Calculated properties

Compound, Space group, Case, experimental value, Method, Remark, Result
KTaO3, No. 221, biaxially strained by +0.8% in the (111) plane, -, PBE, doubtful, orientationally averaged effective hole mass (harmonic average) 1.461 m_0
HgTe, P3221, -, "HgTe (zinc blende, F-43m): hole mass = 0.42 m_e (single value)", r²SCAN, -, orientationally averaged effective hole mass (harmonic average) 0.718 m_0
Ba4Hf2ZrTiO12, No. 107, -, -, revPBE, doubtful, orientationally averaged effective hole mass (harmonic average) 1.273 m_0
BaO2, Pnma, at 1.5 GPa, -, LAK, doubtful, orientationally averaged effective hole mass (harmonic average) 2.532 m_0
GeSi4C5, P3m1, -, -, GFN1-xTB (tight binding), -, orientationally averaged effective hole mass (harmonic average) 0.847 m_0
SnPb3Se2Te2, No. 12, -, -, r²SCAN, doubtful, orientationally averaged effective hole mass (harmonic average) 0.110 m_0
Sc2TaNbO8, P2, "+2.4% uniaxial strain along [100], other dimensions held", -, TPSS, -, orientationally averaged effective hole mass (harmonic average) 2.304 m_0
Ge4S2SeTe, No. 8, +3% uniaxial strain parallel to [001], -, PBE, doubtful: the gap is so narrow that the bands may be inverted, orientationally averaged effective hole mass (harmonic average) 0.214 m_0
Zn3S2Se, No. 119, biaxially strained by -1.5% in the (001) plane, -, r²SCAN, -, orientationally averaged effective hole mass (harmonic average) 0.366 m_0; E_strain 2.896 meV atom⁻¹; average in-plane stress (σxx + σyy)/2 (tensile > 0) -1.467 GPa
MgZnCl4, No. 65, -, -, PBE, -, orientationally averaged effective hole mass (harmonic average) 1.596 m_0
YIn2GaO6, No. 187, -, -, PBE, doubtful, orientationally averaged effective hole mass (harmonic average) 2.048 m_0
Zn3HgS2Se2, No. 8, -, -, r²SCAN, -, orientationally averaged effective hole mass (harmonic average) 0.374 m_0
TaNbO5, P21/m, -1.5% biaxial strain in the (001) plane, -, PBE, doubtful, orientationally averaged effective hole mass (harmonic average) 2.109 m_0
Ga4SnO8, C2/m, -, -, PBEsol, -, orientationally averaged effective hole mass (harmonic average) 2.873 m_0
Ga5AlP6, No. 8, -1% uniaxial strain parallel to [010], -, PBE+D3, -, orientationally averaged effective hole mass (harmonic average) 0.228 m_0
HfZr2TiS8, No. 115, -, -, PBEsol+U, doubtful, orientationally averaged effective hole mass (harmonic average) 0.338 m_0
ZrSi5N8, I-4, on the lattice of GeSi5N8, -, PBEsol, doubtful, orientationally averaged effective hole mass (harmonic average) 1.549 m_0
SnZnO2, No. 99, -, -, r2SCAN+D3(BJ), doubtful, orientationally averaged effective hole mass (harmonic average) 1.105 m_0
YIn2N3, No. 15, biaxially strained by -3% in the (001) plane, -, PBEsol, doubtful, orientationally averaged effective hole mass (harmonic average) 0.664 m_0
CaPbHfTiO6, No. 6, at p = 12 GPa, -, WC, "doubtful: the cells may differ in a second way, such as a distortion that only some of them made, so their differences needn't come from the stated change", orientationally averaged effective hole mass (harmonic average) 1.475 m_0
AlNbO4, P-4m2, -, -, WC, doubtful, orientationally averaged effective hole mass (harmonic average) 1.069 m_0
Sr2BiNbO6, No. 87, at p = 2.5 GPa, -, PBEsol, -, orientationally averaged effective hole mass (harmonic average) 0.420 m_0
Al2PAs, No. 156, +1% uniaxial strain parallel to [0001], -, LDA, -, "orientationally averaged effective hole mass (harmonic average) 0.343 m_0; E_strain 0.927 meV atom⁻¹; uniaxial stress (+ tensile, − compressive) 1.407 GPa"
Mg6O5S, No. 10, -, -, PBEsol, doubtful, orientationally averaged effective hole mass (harmonic average) 0.551 m_0
CsPbI3, No. 221, lattice fixed to that of CsPbBr3, -, PBE, -, orientationally averaged effective hole mass (harmonic average) 0.060 m_0
Cs2Pb2Cl3Br3, No. 115, biaxially strained by +1% in the (001) plane, -, optB88-vdW, -, orientationally averaged effective hole mass (harmonic average) 0.167 m_0
2H-WS2, -, -, "WS2 (single layer, P63/mmc): hole mass = 0.4 m_e (monolayer, film, 110 K, ARPES)", r2SCAN+rVV10, -, orientationally averaged effective hole mass (harmonic average) 0.656 m_0
InAlN2, P-6m2, at 4 GPa, -, r²SCAN, -, orientationally averaged effective hole mass (harmonic average) 0.600 m_0
cubic K2PtI6, -, -, -, PBE, doubtful, orientationally averaged effective hole mass (harmonic average) 0.860 m_0
H2Sb2ZrO6, No. 164, -, -, LDA+U, -, orientationally averaged effective hole mass (harmonic average) 2.362 m_0
Hf2ZrSi3N8, No. 1, "+2% (010) biaxial strain, out-of-plane dimension fixed", -, optB88-vdW, -, orientationally averaged effective hole mass (harmonic average) 1.426 m_0
LiScF4, No. 166, -, -, rev-vdW-DF2, doubtful, orientationally averaged effective hole mass (harmonic average) 2.498 m_0